[r2SCAN+rVV10] Mg3ZnTe (R3m, #160): total magnetic moment per atom = 0.0 Bohr magnetons per atom
[DFT (r2SCAN)] wurtzite ZnO (P63mc) (remark: without LO-TO splitting): highest phonon wavenumber at q = 0 (without LO–TO splitting) = 544 cm^-1 [experimental value: highest zone-centre phonon 551.7 cm⁻¹ (single crystal, 10 K, inelastic neutron scattering)]
[a learned potential, at 300 K with vibrations, on a structure that the potential relaxed and DFT didn't] Mg2Ir4PdSiB2 (P4/mbm): volume at room temperature from a machine-learned potential including vibrational effects = 12.67 Å^3/atom
[r2SCAN+rVV10] VSbO5 (P2_1/m, #11): total magnetic moment per atom = 0.0 Bohr magnetons per atom
[r2SCAN, of the electrons alone, at long wavelengths] Ca2PdTiO6 (P2_1/c, #14): real part of the refractive index = 2.805, Δn = 0.083
[PBEsol, quasi-harmonic to first order] L12 lanthanum tristannide: PBEsol coefficient of linear thermal expansion (CLTE) at room temperature, averaged over the three axes = 17.3 ppm/K, linear thermal expansivity α averaged from 300 K to 1000 K using the PBEsol functional = 17.6 ppm/K, GGA-PBEsol mean Grüneisen coefficient at room temperature = 2.08 [experimental value: linear thermal expansion coefficient 18.8 10⁻⁶/K (293 K)]
[phonons alone in r2SCAN, at 300 K] LiMgIrAl (P4/nmm, #129): electron mean free path λ at room temperature (r2SCAN) = 14.7 nm
[hybrid DFT (HSE06)] NbOCl3·H2O (P2_1/c, #14): theoretical energy gap = 4.1 eV
[HSE06+D3] Bi3TeBr7 (P3m1): V/N = 34 Å^3/atom
[r2SCAN+rVV10] SnS2 (tin(IV) sulfide) (P-3c1, #165): V/N = 24 Å^3/atom
[DFT (r2SCAN)] Mg2Pt4Si (P4/mmm, #123): total magnetic moment per atom = 0.0 Bohr magnetons per atom
[DFT (r2SCAN)] Li3As (lithium arsenide) (P6_3/mmc, #194): conduction-band density of states effective mass = 0.49 m_0, effective electron mass mn* in the direction of lowest mass = 0.24 m_0, heaviest principal electron mass = 0.36 m_0, energy of the next band above the CBM at the same k-point, relative to the CBM = 4.57 eV, DOS effective mass md* for holes = 1.78 m_0, hole effective mass in the lightest direction = 0.74 m_0
[DFT (r2SCAN)] LaThZn2 (P4/mmm, #123) (remark: the magnetic order is undecided): total magnetic moment per atom = 0.0 Bohr magnetons per atom
[DFT (r2SCAN)] LuScRuPt (F-43m): total magnetic moment per atom = 0.0 Bohr magnetons per atom
[DFT (r2SCAN)] BaGaSbO (Cmcm, #63): hole effective mass in the heaviest direction = 3.19 m_0, energy separation between the highest and second-highest valence bands at the VBM k-point = 0.84 eV, minimum CB to CB+1 separation ΔE_min around the CBM = 1.07 eV, minimum VB1–VB2 splitting over states near the VBM = 0.76 eV, splitting between the spin-up and spin-down conduction band minima = 0.00 eV, absolute VBM offset between spin channels = 0.00 eV
[r2SCAN+rVV10, for the best-conducting or the mean polarisation] BaZnSbF (P4/nmm, #129): threshold energy for interband transitions to give ε″ = 1 (most conductive or averaged polarisation) = 1.99 eV
[hybrid DFT (HSE06)] PbCO3 (lead carbonate) (R-3c, #167): total magnetic moment per atom = 0.0 Bohr magnetons per atom
[DFT (r2SCAN)] InSbO3 (R3m): total magnetic moment per atom = 0.0 Bohr magnetons per atom
[DFT (r2SCAN)] Zr3Ni (Cmcm): V/N = 20 Å^3/atom
[DFT (r2SCAN)] TaVH4 (P4/mmm): ΔHf = -0.2 eV per atom
[hybrid DFT (HSE06)] tetragonal InTe (I4/mcm): theoretical Eg^dir = 0.38 eV [experimental value: band gap 0.4 eV (tetragonal TlSe-type, 77 K, scanning tunnelling spectroscopy)]
[r2SCAN+rVV10] LiAlSn2As4 (I-4, #82): theoretical Kane energy at the minimum direct band gap = 5.30 eV
[DFT (r2SCAN)] Ca5N (P-3m1, #164): total magnetic moment per atom = 0.0 Bohr magnetons per atom
[DFT (r2SCAN)] Zr2Ag (I4/mmm, #139): total magnetic moment per atom = 0.0 Bohr magnetons per atom